Calculated properties

L12 Pt₃Ti, lithium dopant on a platinum site, 1 out of 24; r²SCAN; a-axis length 3.913 Å; mean distance between the dopant and its 12 nearest neighbours 2.742 Å; volumetric strain based on volume per atom -0.599 %
Cu₂GeS₃ in Cmc2₁, no. 36, silicon dopant on a germanium site, 1 out of 6; r²SCAN; a-axis length 11.06 Å; unit-cell edge length b 6.422 Å; length of lattice vector c 6.133 Å; mean distance between the dopant and its 4 nearest neighbours 2.167 Å; volumetric strain based on volume per atom -0.762 %
Y₈P₃Se₄S in R3̄m, no. 166; r²SCAN; a-axis length 8.019 Å; length of lattice vector c 20.03 Å
Ga₇InP₂As₆ in Cmm2, no. 35, germanium dopant on an arsenic site (site 3 of 3), 1 out of 12; r²SCAN; a-axis length 8.003 Å; unit-cell edge length b 7.976 Å; length of lattice vector c 11.42 Å; mean distance between the dopant and its 4 nearest neighbours 2.434 Å; volumetric strain based on volume per atom 0.113 %
SrPbTi2O6 in P-1; r²SCAN; a-axis length 3.778 Å; unit-cell edge length b 8.833 Å; length of lattice vector c 9.040 Å
Cd2Si2PAs3 in C2, Au substituting for Cd, 1 in 8; r²SCAN; a-axis length 12.15 Å; unit-cell edge length b 5.888 Å; length of lattice vector c 5.846 Å; mean distance between the dopant and its 4 nearest neighbours 2.539 Å; volumetric strain based on volume per atom -0.845 %
hexagonal La₂O₃ in P3̄m1, no. 164; HSE; a-axis length 3.919 Å; length of lattice vector c 6.139 Å; crystallographic density Dx 6.626 g/cm3; mean NN distance 2.430 Å; average distance from La to its 7 nearest neighbors 2.527 Å [measured: a = 3.94 Å (hP5), density 6.51 g/cm³ (hexagonal, X-ray)]
BaAg2BiP in P4/nmm, Mg substituting for Ag (4-fold site), 1 in 16; r²SCAN; a-axis length 4.695 Å; length of lattice vector c 11.51 Å; mean distance between the dopant and its 4 nearest neighbours 2.655 Å; volumetric strain based on volume per atom 0.260 %
NbTi₃Ge₅Si₃ in P2, no. 3, zinc dopant on a germanium site (next to 4 Ge, 1 Nb, 5 Si and 4 Ti), 1 out of 15; r²SCAN; a-axis length 4.940 Å; unit-cell edge length b 8.492 Å; length of lattice vector c 5.006 Å; mean distance between the dopant and its 14 nearest neighbours 2.870 Å; volumetric strain based on volume per atom 0.051 %
LuH₃ in P3̄c1, no. 165; r²SCAN; a-axis length 6.100 Å; length of lattice vector c 6.385 Å [measured: a = 6.182, c = 6.441 Å (hexagonal (hcp-LuH3), powder, X-ray diffraction refinement)]
Al₅InSr₄Ba in P6̄m2, no. 187; r²SCAN; a-axis length 5.904 Å; length of lattice vector c 11.01 Å
Ag4In2B2PSe7 in P1, far pair; r²SCAN; a-axis length 8.309 Å; unit-cell edge length b 8.284 Å; length of lattice vector c 12.24 Å; minimum P–P separation 3.930 Å
MgGa11B3N3P12 in Cm; r²SCAN; a-axis length 6.222 Å; unit-cell edge length b 10.77 Å; length of lattice vector c 15.11 Å
Zn₂Cd₅Se₃Te₄ in R3m, no. 160, antimony dopant on a selenium site (site 2 of 3), 1 out of 9; r²SCAN; a-axis length 4.422 Å; length of lattice vector c 76.29 Å; mean distance between the dopant and its 4 nearest neighbours 2.703 Å; volumetric strain based on volume per atom 0.843 %
BeSnPAs in I212121, Nb substituting for Sn, 1 in 8; r²SCAN; a-axis length 5.497 Å; unit-cell edge length b 5.502 Å; length of lattice vector c 11.08 Å; mean distance between the dopant and its 4 nearest neighbours 2.485 Å; volumetric strain based on volume per atom -0.405 %
La₃SiN₃O₂ in Fmm2, no. 42, fluorine dopant on an oxygen site (14-fold site), 1 out of 8; r²SCAN; a-axis length 9.702 Å; unit-cell edge length b 11.11 Å; length of lattice vector c 9.584 Å; mean distance between the dopant and its 14 nearest neighbours 2.876 Å; volumetric strain based on volume per atom 0.177 %
Ga₃Pt₂ in C2/m, no. 12; r²SCAN; a-axis length 7.349 Å; unit-cell edge length b 4.248 Å; length of lattice vector c 5.242 Å; crystallographic density Dx 12.16 g/cm3; mean NN distance 2.524 Å; average distance from Ga to its 6 nearest neighbors 2.651 Å
2H-NbSe₂, chromium dopant on a niobium site, 1 out of 8; r2SCAN+rVV10; a-axis length 3.455 Å; length of lattice vector c 12.99 Å; mean distance between the dopant and its 6 nearest neighbours 2.555 Å; volumetric strain based on volume per atom -0.462 %
Pd₂PtMg in P4/mmm, no. 123, lithium dopant on a palladium site, 1 out of 16; r²SCAN; a-axis length 3.937 Å; length of lattice vector c 3.902 Å; mean distance between the dopant and its 12 nearest neighbours 2.754 Å; volumetric strain based on volume per atom -0.408 %
Li2Sb in P31c, Cu substituting for Li (13-fold site), 1 in 36; r²SCAN; a-axis length 7.903 Å; length of lattice vector c 6.540 Å; mean distance between the dopant and its 13 nearest neighbours 3.029 Å; volumetric strain based on volume per atom -0.844 %
VTlCs₂Se₄ in I4̄2m, no. 121, lead dopant on a thallium site, 1 out of 4; r²SCAN; a-axis length 8.607 Å; length of lattice vector c 7.731 Å; mean distance between the dopant and its 4 nearest neighbours 2.907 Å; volumetric strain based on volume per atom -0.634 %
CuScOS in R3̄m, no. 166, nitrogen dopant on an oxygen site, 1 out of 8; r²SCAN; a-axis length 3.619 Å; length of lattice vector c 29.07 Å; mean distance between the dopant and its 4 nearest neighbours 2.086 Å; volumetric strain based on volume per atom 0.986 %
In₄CuPt₂ in R3̄m, no. 166, silver dopant on a platinum site, 1 out of 8; r²SCAN; a-axis length 4.318 Å; length of lattice vector c 27.24 Å; mean distance between the dopant and its 8 nearest neighbours 2.810 Å; volumetric strain based on volume per atom 0.730 %
CuPt₇ in Fm3̄m, no. 225, germanium dopant on a copper site, 1 out of 4; r²SCAN; a-axis length 7.822 Å; mean distance between the dopant and its 12 nearest neighbours 2.778 Å; volumetric strain based on volume per atom 0.621 %